Calculated properties

We ran MACE-MPA-0 (machine-learned potential) on barium platinate (BaPtO3) (space group #63) and found that its cell volume per atom is 14.3 A^3/atom.

We ran HSE06 on H4MnO2Cl2 (space group #12) (+3% uniaxial strain parallel to [001]) (remark: not the ground state) and found that its computed band-gap energy is 5.06 eV.

We ran GFN1-xTB (tight binding) on Zr2NbReS8 (space group #44) and found that its computed band-gap energy is 0.21 eV.

When Mn3Ag4In (space group I4/mmm) (on the lattice of Mn3Pd4In) is calculated with PBEsol, the mean NN distance is 2.678 Å and the average Ag-site bond length (12 nearest neighbors) is 2.781 Å.

When UCo2Ge2 (space group #139) ((001)-plane biaxial strain: +2.4%) is calculated with r²SCAN, the D(E) averaged from about 0.2 eV below to about 0.2 eV above E_F is 1.156 states/eV per atom, the spin polarisation of the electronic states near the Fermi level is 47.72 % and the largest single-site spin moment (m_max) is 2.250 Bohr magnetons.

When GaNF (space group C2/m) is calculated with r2SCAN+rVV10, the computed band-gap energy is 2.89 eV.

When Rb2TeBr2Cl2I2 (space group #12) (-3% uniaxial strain parallel to [010]) is calculated with GLLB-SC (remark: doubtful), the effective mass of electrons is 0.64 m₀.

We ran MACE-MPA-0 (machine-learned potential) on Ba2NiLi3Si2 (space group #156) and found that its heat of formation is -0.27 eV per atom.

When Pt2NiAg3 (space group #12) (at the lattice parameters of Pt2NiCu3) is calculated with PBEsol, the bulk modulus B is 433 GPa.

When Co4PdCu (space group #174) (-0.8% uniaxial strain parallel to [11-20]) is calculated with PBEsol, the D(E) averaged from about 0.2 eV below to about 0.2 eV above E_F is 0.914 states/eV per atom, the spin polarisation of the electronic states near the Fermi level is -68.68 %, the largest single-site spin moment (m_max) is 1.764 Bohr magnetons, the ΔE vs. the undeformed cell is 0.499 meV per atom and the σ (uniaxial, tension positive) is -1.781 GPa.

When Z-phase NbCrN is calculated with AM05, the D(E) averaged from about 0.2 eV below to about 0.2 eV above E_F is 0.385 states/eV per atom.

When α-lead(IV) oxide (space group #60) (-0.8% uniaxial strain parallel to [100]) is calculated with BEEF-vdW, the cell volume per atom is 14.6 A^3/atom. In the lab, unstrained PbO2 (Pbcn) shows a volume of 13.49 Å³/atom (diffraction).